First-principles data

GGA-PBE run on tetragonal CuAgYBaO₅ (P4mm), biaxial ε_∥ = +0.5%, (001) plane finished: volume per atom = 14.0 A^3/atom
PET-MAD-S 1.6 (machine-learned potential) run on β-TeO₃ finished: volume per atom = 11.6 A^3/atom [experimental value: volume 11.35 Å³/atom (diffraction)]
PET-OMat-S (machine-learned potential) run on rhombohedral ordered Hf₀.₅Zr₀.₅Mo₂N₃ (R3), biaxial ε_∥ = -1.6%, (0001) plane finished: volume per atom = 10.5 A^3/atom
r²SCAN run on tetragonal Bi₂Cd (I4₁22) finished: volume per atom = 35.0 A^3/atom
GFN1-xTB (tight binding) run on rhombohedral ordered Sn₀.₃Si₀.₂Ge₀.₅ (R3m), -0.8% [0001] uniaxial strain finished: volume per atom = 25.9 A^3/atom
SevenNet-l3i5 (machine-learned potential) run on rhombohedral ordered Mg₀.₅Zn₀.₅GeO₃ (R3) finished: volume per atom = 10.2 A^3/atom
GGA-PBEsol run on orthorhombic Ni₂Si (Pnma) finished: volume per atom = 10.6 A^3/atom [experimental value: volume 10.87 Å³/atom (diffraction)]
PET-OMAD-S (machine-learned potential) run on hexagonal ordered Zr₂In₀.₅Al₀.₅N (P-6m2), biaxial ε_∥ = -1%, (0001) plane finished: volume per atom = 16.3 A^3/atom
r²SCAN run on BaSrTi2O6 (Cm), +1.5% biaxial strain in the (001) plane finished: volume per atom = 12.7 A^3/atom
LAK run on A15 GaMo₃ finished: volume per atom = 15.7 A^3/atom [experimental value: volume 15.05 Å³/atom (2 K, diffraction)]
GGA-PBE run on tetragonal Zn₃SnTe₄ (P4/mmm) finished: volume per atom = 26.3 A^3/atom
GGA-PBEsol run on cubic ZnSO₄ (F-43m) finished: volume per atom = 19.8 A^3/atom [experimental value: ZnSO4 (Pnma): volume 11.55 Å³/atom (diffraction)]
GGA-PBEsol run on Ru4CoNiAl6 (Cmmm), +2% biaxial strain in the (001) plane finished: volume per atom = 13.0 A^3/atom
PET-OMat-S+D3(BJ) (machine-learned potential) run on ZrS2 (P-3m1), -1.5% biaxial strain in the (0001) plane finished: volume per atom = 21.3 A^3/atom
LDA run on trigonal CuGeAl₂S₅ (P3m1) finished: volume per atom = 16.8 A^3/atom
LDA run on orthorhombic Sn₂SiGe₃ (Imm2), biaxial ε_∥ = +1%, (001) plane finished: volume per atom = 25.2 A^3/atom
SevenNet-0 (machine-learned potential) run on trigonal CdY₂Se₄ (P3m1), pressurized to 1 GPa finished: volume per atom = 33.7 A^3/atom
PW91 run on monoclinic Cd₂Zn₃MgO₆ (Cm), biaxial ε_∥ = -1%, (100) plane finished: volume per atom = 13.6 A^3/atom
MACE-MPA-0 (machine-learned potential) run on tetragonal PbAg₂GeSe₄ (I-4), +1% [110] uniaxial strain finished: volume per atom = 29.9 A^3/atom
GGA-PBEsol run on rhombohedral ordered Sn₀.₅Ge₀.₅Se₀.₅Te₀.₅ (R3m) finished: volume per atom = 26.3 A^3/atom
GGA-PBEsol run on rhombohedral ordered Hf₀.₂₅Ti₀.₇₅O₂ (R-3m) finished: volume per atom = 9.5 A^3/atom
WC run on tetragonal In₄CuAu (I422) finished: volume per atom = 20.7 A^3/atom
GGA-PBE run on AuCu2AsSe3S (Cm), +3% uniaxial strain along [001] finished: volume per atom = 22.9 A^3/atom
AM05 run on LiCaPb (P-6m2) finished: volume per atom = 25.5 A^3/atom [experimental value: volume 25.73 Å³/atom (293 K, diffraction)]